GaRu3Ti2 [P4/mmm] by HSE06 → lowest zone-center optical phonon frequency (negative if imaginary) 119.2 cm-1
HfMg3O8Zn3 [C2/m] by optB88-vdW (remark: doubtful: it includes the strain energy of another functional's geometry) → E_form -2.52 eV atom⁻¹
Ag3In3Se5Te [Cm] by PET-OMAD-S (machine-learned potential) → aggregate shear-wave velocity V_S 1.835 km s⁻¹, θ_D^el 217.1 K
ordered Ta0.5Nb2.5V2 [Amm2] by HSE12 (remark: doubtful: it relaxed to a cell whose proportions differ from the given one's by over 8%) → density of states N(E) averaged over approximately E_F ± 0.4 eV 0.962 states/eV per atom, Ta3V2–Nb3V2 mixing energy (I4/mmm endmembers as reference) 1.981 meV/atom
Ba2PbSe4Sr [P2/m], biaxially strained by +1.5% in the (001) plane by r²SCAN → distance from barium to the furthest atom in its first coordination sphere 3.299 angstrom, lattice strain perpendicular to the (001) planes -1.451 %
CSi7 [R3] by PBEsol (remark: doubtful: the cells may differ in a second way, such as a distortion that only some of them made, so their differences needn't come from the stated change) → C33 33.16 GPa, C44 58.64 GPa
CaSnSr [Pnma] by PBEsol → maximum phonon frequency at Γ (simulation cell) 188.0 cm-1
thortveitite-type scandium pyrogermanate, biaxially strained by -0.75% in the (100) plane by r²SCAN → V/N 12.4 Å³/atom
CdPSbSr2 [Cmc2_1] by r²SCAN → harmonic mean of the directional hole effective masses 0.381 m0
ordered Cd0.2Zn0.8Se [R3m] by PET-OMAD-S (machine-learned potential) → V/N 23.5 Å³/atom
CdMgSe3Zn [Cm] by WC → calculated VBM–CBM gap 0.99 eV
cadmium diphosphide (CdP2) [Pna2_1], uniaxial strain ∥ [010]: -0.5% by PBEsol+D3(BJ) → E_strained − E_unstrained 0.120 meV/atom, applied uniaxial stress (σ > 0 for tension) -0.287 GPa
LiNbOsSn [F-43m] by rev-vdW-DF2 → shear modulus (VRH average) 72.82 GPa, Hill-averaged Young's modulus 190.3 GPa, C11 230.6 GPa, C12 131.0 GPa, C44 93.93 GPa
β-NaFeO2-type magnesium silicon nitride by M06-SX → calculated direct gap E_g,dir 6.384 eV; vs experiment: MgSiN2 (Pna21): smallest direct gap = 6.35 eV (film, optical transmittance)
ScTiCo4 [F-43m], on the lattice of ScHfCo4 by r2SCAN+rVV10 (remark: doubtful) → magnetization M 0.65 μB/atom
ZnTe [P63mc], at 2 GPa by GW (G₀W₀@r2SCAN) → calculated direct gap E_g,dir 2.630 eV; vs experiment: ZnTe (F-43m) at ambient pressure: band gap = 2.39 eV (2 K)
La6Cu2SiGeSe14 [P3], -1.2% uniaxial strain along [1-100] by PBEsol → lowest zone-center optical phonon frequency (negative if imaginary) 44.18 cm-1
CoMo6Ru [Pm-3], lattice fixed to that of V6RuCo by optPBE-vdW (remark: doubtful) → density of states N(E) averaged over approximately E_F ± 0.2 eV 1.208 states/eV per atom
K2RbSc3Se6 [Cm] by DD-r2SCANH → calculated direct gap E_g,dir 3.500 eV
As3Be4Rb [P4/mmm] by PBEsol → harmonic mean of the directional hole effective masses 0.246 m0, shear modulus (VRH average) 33.94 GPa, Hill-averaged Young's modulus 82.56 GPa, C11 137.3 GPa, C12 6.51 GPa
Zr3C2 [P-3m1] by LDA → V/N 15.0 Å³/atom
Pd4S [P-421c], -1% uniaxial strain along [110] by TASK → density of states N(E) averaged over approximately E_F ± 0.2 eV 0.477 states/eV per atom
AlCu [P6/mmm], -2.4% uniaxial strain along [1-100] by HSE06 → V/N 15.0 Å³/atom; vs experiment: unstrained AlCu (C2/m): volume = 14.03 Å³/atom (diffraction)
Al2MgSi2 [P-3m1] by PBEsol → density of states N(E) averaged over approximately E_F ± 0.2 eV 0.190 states/eV per atom
Hg2PbS4Zn [I-42m], lattice fixed to that of CdHg2ZnS4 by r²SCAN (remark: without LO-TO splitting) → highest optical phonon frequency at Γ 336 cm-1
InGaPSb [P3m1], -3% biaxial strain in the (0001) plane by r²SCAN → density of states N(E) averaged over approximately E_F ± 0.2 eV 0.174 states/eV per atom, average Fermi velocity 3.827 10⁵ m/s, E_strained − E_unstrained 18.14 meV/atom, average of the two in-plane principal stresses (tension taken as positive) -3.486 GPa
MgFeNi2C [P4/mmm], -1% uniaxial strain along [100] by r²SCAN (remark: doubtful) → lowest zone-center optical phonon frequency (negative if imaginary) 141.2 cm-1
B8NbV [C2/m] by RPA@r2SCAN → VB4–NbB4 mixing energy (Immm endmembers as reference) 28.05 meV/atom
Co4Al3Ge [P4/mmm] by MACE-MPA-0 (machine-learned potential) (remark: without LO-TO splitting) → highest optical phonon frequency at Γ 375 cm-1
BaNiO4Sr2 [C2/c] by r²SCAN → calculated VBM–CBM gap 1.12 eV
BaSnS3 [R-3c] by r2SCAN+D3(BJ)-ATM → V/N 25.1 Å³/atom
F6NiPt [R-3] by HSE06 → E_form -1.86 eV atom⁻¹